Calculations on SrCaPb2TeS3 (Pm, #6) with DFT (r2SCAN) yield a volume of 29 Å³ per atom. With DFT (r2SCAN), we obtain for Zr8AgAuIn2 (C2/m, #12) a volume of 22 Å³ per atom. Calculations on MgLa3N (Pm-3m, #221) (at the lattice parameters of MgY3N) with TPSS yield a density of states within about 0.2 eV of the Fermi level of 0.758 states/eV per atom. With DFT (PBEsol), we obtain for KAuTe2 (P4/mbm, #127) a lowest optical phonon at the zone centre (negative if imaginary) of 16.78 cm⁻¹. With r²SCAN+D3(BJ), we obtain for Sc2Ga2InN5 (Immm, #71) an electron effective mass of 0.55 electron masses. Calculations on chalcopyrite CuGaS2 ((001)-plane biaxial strain: -1.5%) with GLLB-SC yield a calculated band gap of 2.3 eV. Experimentally, unstrained CuGaS2 (I-42d) has a band gap of 2.4 eV. Calculations on L10 VPt (-2% strain applied along the [001] axis) with r²SCAN-L yield a volume of 14 Å³ per atom. In experiments on unstrained VPt (P4/mmm), the volume is 14.08 Å³/atom (diffraction). Calculations on wurtzite ZnTe (under +1.12% shear between [1-100] and [11-20]) with M08-SO yield a calculated smallest direct gap of 3.685 eV. When ZnTe (P63mc) is measured, the band gap is 2.3 eV (nanostructure, micro-photoluminescence of single nanowires at room temperature).